crystal  symmetry  case  functional  remark  result  measured
NbMoCSi  Pmn21  -  DFT (PBEsol)  -  mean atomic volume 13 A^3/atom  -
Ga4Al2As5Sb  Pm  -  PET-MAD-S 1.6 (machine-learned potential)  -  formation energy -0.4 eV/atom  -
RuCoNi  P21/m  -  SCAN  -  density of electronic states g(E) within roughly 0.2 eV on either side of the Fermi level 1.001 states/eV per atom; spin polarisation near the Fermi level -9.50 %; maximum atom-resolved spin moment 1.757 Bohr magnetons  -
Sr2ZrSnO6  P4/mmm  -  DFT (PBEsol)  -  calculated band-gap energy 2.6 eV  -
Mo4CP2  P-62m  on the lattice of V4CP2  DFT (PBE)  -  mean NN distance 2.143 Å; mean first-shell distance at the Mo site 2.074 Å  -
YIn4N5  I4/m  -1.5% biaxial strain in the (001) plane  DFT (r2SCAN)  -  mean atomic volume 13 A^3/atom  -
Sc2Sb2SeTe5  Pm  -  PET-MAD-S 1.6 (machine-learned potential)  -  mean atomic volume 31 A^3/atom  -
Mo4SSe6Te  Pm  +1.5% [010] uniaxial strain  DFT-LDA  -  calculated band-gap energy 0.5 eV  -
MgZnO2  P3m1  under biaxial strain of +2% in the (0001) plane, other dimensions fixed  DFT-LDA  -  calculated smallest direct gap 1.550 eV  MgZnO2 (alloy, P63mc): band gap 4.5 eV (film)
Al5NP4  Imm2  -0.8% [010] uniaxial strain  SCAN  -  calculated band-gap energy 0.9 eV  -
CdSnO2  P4/nmm  constrained to the MgSnO2 lattice  rev-vdW-DF2  -  density of electronic states g(E) within roughly 0.2 eV on either side of the Fermi level 0.188 states/eV per atom  -
GeS  -  two-dimensional (2D) nanosheet  PBE0@PBE  -  calculated band-gap energy 3.1 eV  -
NiPb3P4  I-42m  under biaxial strain of -1% in the (100) plane  DFT-LDA  -  mean atomic volume 23 A^3/atom  -
NbRu  Cmmm  -  DFT (PBE)  doubtful: it includes the strain energy of another functional's geometry  ΔE relative to the CsCl-type structure 93.22 meV/atom  -
Ag3Pd3Sn2  Pmm2  -  AM05  -  density of electronic states g(E) within roughly 0.2 eV on either side of the Fermi level 0.378 states/eV per atom  -
GeSi4C5  R3m  under an applied pressure of 1 GPa  rev-vdW-DF2  -  unit-cell edge length a 2.936 Å; lattice constant c 46.80 Å; crystal density 3.494 g/cm^3; mean NN distance 1.782 Å; distance from silicon to the closest atom in its first coordination shell 1.814 Å; longest Si–neighbour distance in the first coordination sphere 2.391 Å  -